Within PBEsol+SOC, orthorhombic Cu3Pt2Co [Pmmm] is found to have a net magnetization of 0.4 μB/atom. Within DFT-HSE06, monoclinic NbTaCr2C4 [P2/m] is found to have a net magnetization of 0.6 μB/atom. Within DFT-r2SCAN, cubic quadruple perovskite Mn7SrO12 (-2% (001) biaxial strain) is found to have a net magnetization of 1.4 μB/atom. Mn2Pd3Ag4Au2 [C2/m] (spins alternating (001) planes) was studied in r2SCAN+rVV10, where its net magnetization equals 0.0 μB/atom. Within DFT-PBEsol, cubic Rh3Cr [Pm-3m] (+3.6% axial strain in the [111] direction) is found to have a net magnetization of 0.3 μB/atom. TiVCr2N4 [P2/m] was studied in DFT-r2SCAN, where its net magnetization equals 0.8 μB/atom. trigonal ZnMnBa2O2SeS [P3m1] (alternating spin-up and spin-down (0001) planes) was studied in DFT-PBEsol, where its net magnetization equals 0.0 μB/atom. Within DFT-PBEsol, monoclinic TaVMg2N4 [P2/m] is found to have a net magnetization of 0.0 μB/atom. monoclinic Co2Ir3Mo [C2/m] was studied in DFT-HSE06, where its net magnetization equals 0.6 μB/atom. trigonal Cu3Au4Co [P3m1] was studied in mTASK, where its net magnetization equals 0.2 μB/atom. Within DFT-PBEsol, cubic PtTbAs [F-43m] is found to have a net magnetization of 2.0 μB/atom. Within DFT-PBEsol, tetragonal MnTbSb2 [P4/nmm] is found to have a net magnetization of 1.4 μB/atom. tetragonal TaTiO4 [I-4m2] (+1.6% (001) biaxial strain) was studied in DFT-r2SCAN, where its net magnetization equals 0.1 μB/atom. Within DFT-HSE06, cubic Ir7Cr [Fm-3m] is found to have a net magnetization of 0.1 μB/atom. tetragonal NiPt4Fe5 [P4/mmm] was studied in DFT-HSE06, where its net magnetization equals 1.9 μB/atom. Within DFT-r2SCAN, orthorhombic Hg2Mn2MgTe5 [Imm2] (in the MgCd2Hg2Te5 lattice) is found to have a net magnetization of 1.0 μB/atom. Within MS1, rhombohedral Cr2VTi2N5 [R3m] is found to have a net magnetization of 0.6 μB/atom. Within DFT-PBEsol, Mn6Si3Ge [R3m] (at 6 GPa) is found to have a net magnetization of 0.6 μB/atom. Within DFT-PBEsol, Mn5Al6 [Immm] is found to have a net magnetization of 1.0 μB/atom. Within rVV10, monoclinic Mn2NbS6 [C2/m] is found to have a net magnetization of 0.6 μB/atom. monoclinic NiLi2Br5 [Cm] was studied in vdW-DF-cx, where its net magnetization equals 0.0 μB/atom. FeCoPdNi [P2/m] (+1% biaxial strain in the (001) plane) was studied in LAK, where its net magnetization equals 1.5 μB/atom. Experiment gives unstrained Fe0.25Co0.25Ni0.25Pd0.25 (alloy, Fm-3m) a saturation moment per atom of 1.478 μB (magnetization isotherm at 50 K). CaLaCo4As4 [P4/mmm] was studied in DFT-r2SCAN, where its net magnetization equals 0.4 μB/atom. Within DFT-r2SCAN, monoclinic Co5B2 [C2/c] is found to have a net magnetization of 0.9 μB/atom. trigonal Pt2VS2Se4 [P-3m1] (alternating spin-up and spin-down (0001) planes) was studied in rev-vdW-DF2, where its net magnetization equals 0.0 μB/atom. Within EV93, hexagonal AlCr2Zr2C3 [P63/mmc] is found to have a net magnetization of 0.4 μB/atom. Within DFT-r2SCAN, orthorhombic ZrUCsTe5 [Pmma] ([001]–[010] shear strain: +0.75%) (remark: doubtful) is found to have a net magnetization of 0.3 μB/atom. tetragonal SnAlFe [I4mm] (in the FeAlGe lattice) was studied in WC, where its net magnetization equals 0.3 μB/atom. Within DFT-HSE06, hexagonal SnFe3 [P63/mmc] (+1% uniaxial deformation along [1-100], cell otherwise fixed) is found to have a net magnetization of 2.1 μB/atom. In experiments on SnFe3 (P63/mmc), the net moment is 1.7 μB/atom (at 2 K, by SQUID magnetometry, on a single crystal). Within DFT-PBEsol, monoclinic MoKRbCl4Br2 [C2] is found to have a net magnetization of 0.2 μB/atom. Within N12, tetragonal RhIrFe2Hf4 [P4/mmm] is found to have a net magnetization of 0.2 μB/atom. rhombohedral Al2Ru5 [R-3m] was studied in DFT-r2SCAN, where its net magnetization equals 0.3 μB/atom.